At the DFT (PBEsol) level, LaAg2Al2 (I4/mmm) (+1% uniaxial strain along [110]) shows a calculated electronic band gap of 0.0 eV. At the DFT (r2SCAN) level, monoclinic Mo2WRu3Ni6 (#12) ((001) biaxial strain, ε = -2.4%) shows a distance from ruthenium to the furthest atom in its first coordination sphere of 2.626 angstrom and a lattice strain perpendicular to the (001) planes of 1.669 %. At the DFT (PBEsol) level, hexagonal perovskite BaNiO3 (uniaxial [0001] strain of -3%) shows a lowest ω_opt(Γ) (< 0 if imaginary) of 45.71 cm⁻¹. Measurements on unstrained Mg3BN3 (P63/mmc) find a volume of 12.46 Å³/atom (diffraction). According to r2SCAN+rVV10, low-pressure Mg3BN3 ((0001) biaxial strain, ε = -1.5%) has a volume of 12 Å³ per atom. At the DFT (PBEsol) level, trigonal CsScCdCl6 (#149) shows a volume of 33 Å³ per atom. At the DFT (PBEsol) level, cubic Cs2KCuF6 (#225) (-2.4% biaxial strain in (111), no Poisson relaxation) shows a lowest ω_opt(Γ) (< 0 if imaginary) of 67.59 cm⁻¹. At the DFT (r2SCAN) level, rhombohedral Ga4AlN2As3 (#160) shows a density of states N(E) averaged over approximately EF ± 0.2 eV of 0.080 states/eV per atom. According to DFT (PBEsol), BTaO4 (I41/amd) has a lowest ω_opt(Γ) (< 0 if imaginary) of 151.7 cm⁻¹, an orientation-averaged phonon thermal conductivity at 300 K of 47.58 W/m-K, a κL (⊥ c, 300 K) of 44.38 W/m-K and an average κL at 300 K (isotopically pure) of 47.72 W/m-K. At the hybrid DFT (HSE06) level, orthorhombic V2TaSn (#63) (in the Ti2TaSn lattice) shows a density of states N(E) averaged over approximately EF ± 0.2 eV of 0.616 states/eV per atom. According to hybrid DFT (HSE06), tetragonal ScHfV2P2 (#107) has a formation energy of -1.3 eV atom⁻¹. According to DFT (r2SCAN), MgAs2 (I4122) has a lowest ω_opt(Γ) (< 0 if imaginary) of 84.63 cm⁻¹, an orientation-averaged phonon thermal conductivity at 300 K of 7.178 W/m-K, a κL (⊥ c, 300 K) of 6.162 W/m-K, a lattice contribution to the c-axis thermal conductivity at 300 K of 9.209 W/m-K and an average κL at 300 K (isotopically pure) of 7.244 W/m-K. At the PBEsol+SOC level, trigonal Fe2CoIr6 (#162) ((0001) biaxial strain, ε = +3%) shows a density of states N(E) averaged over approximately EF ± 0.2 eV of 1.055 states/eV per atom, a highest spin moment of any atom of 2.573 Bohr magnetons and a maximum absolute m_orb over all atomic sites of 0.109 Bohr magnetons. According to HSE03, rhombohedral In7P5As2 (#160) has a calculated direct gap Eg,dir of 0.716 eV. At the DFT (PBEsol) level, trigonal InGa2Al3Sb6 (#156) (remark: without LO-TO splitting) shows a top zone-centre optical mode of 317 cm⁻¹. At the DFT (PBEsol) level, triclinic BaCuO4 (#2) (remark: doubtful) shows an ε(0) of 13. At the DFT (PBEsol) level, LuAlNb2O8 (Cm) shows an ε(0) of 18. According to HISS, tetragonal Y2PtAu (#123) has a calculated electronic band gap of 0.0 eV. According to hybrid DFT (HSE06), orthorhombic Zr2TeS (#26) has a density of states N(E) averaged over approximately EF ± 0.4 eV of 0.293 states/eV per atom, a G_Hill of 50.96 GPa, a polycrystalline Young's modulus (Hill) of 128.2 GPa, a highest Γ-point phonon frequency of the simulation cell of 359.3 cm⁻¹, a Poisson's ratio (Hill) of 0.258 and a polycrystalline P-wave velocity of 4.937 km s⁻¹. According to DFT (PBEsol), MoCu6Al (P4/mmm) (remark: without LO-TO splitting) has a top zone-centre optical mode of 341 cm⁻¹. At the hybrid DFT (HSE06) level, orthorhombic LiAlF4 (#65) shows a calculated electronic band gap of 10.2 eV. According to hybrid DFT (HSE06), InCdBiCl6 (P312) has a lowest ω_opt(Γ) (< 0 if imaginary) of 34.72 cm⁻¹. According to HISS, monoclinic SrZnTeO5 (#15) has a volume of 13 Å³ per atom. At the GW (G₀W₀@HSE06) level, hexagonal YHBrI (#186) shows a calculated direct gap Eg,dir of 5.296 eV. According to DFT (r2SCAN), monoclinic Ta3NbGa4 (#8) has a density of states N(E) averaged over approximately EF ± 0.4 eV of 0.256 states/eV per atom, a highest Γ-point phonon frequency of the simulation cell of 304.7 cm⁻¹ and a mixing enthalpy with respect to Cmcm NbGa and Cmcm TaGa of -1.462 meV/atom. At the DFT (PBEsol) level, trigonal Ga2AlN2Sb (#156) shows a volume of 16 Å³ per atom. At the DFT (r2SCAN) level, tetragonal CaAlSb (#139) shows a density of states N(E) averaged over approximately EF ± 0.2 eV of 0.443 states/eV per atom. At the hybrid DFT (HSE06) level, Nb2GaC MAX phase (#194) ((0001) biaxial strain, ε = -1.5%) (remark: without LO-TO splitting) shows a top zone-centre optical mode of 680 cm⁻¹. According to BLYP, Mo4GeSn3 (P-43m) has a net magnetization of 1.0 μ_B/atom. At the DFT (r2SCAN) level, triclinic KSnS3 (#2) ((001) biaxial strain, ε = -4.5%) shows an E_strain of 11.13 meV/atom and an average in-plane normal stress (+ tensile, − compressive) of -1.431 GPa. According to PET-MAD-S 1.6 (machine-learned potential), tetragonal MgIn2S4 (#82) has a bulk modulus B0 of 33 GPa. At the DFT (PBEsol) level, HfRu2P2 (I4/mmm) shows a density of states N(E) averaged over approximately EF ± 0.2 eV of 0.345 states/eV per atom, a G_Hill of 94.61 GPa, a polycrystalline Young's modulus (Hill) of 250.5 GPa, a stiffness matrix element C11 of 383.6 GPa, a stiffness matrix element C12 of 148.0 GPa and a stiffness matrix element C13 of 163.8 GPa. At the PBE0 level, monoclinic Sr2H4SeS3 (#8) (uniaxial [001] strain of -2%) shows a calculated direct gap Eg,dir of 5.234 eV.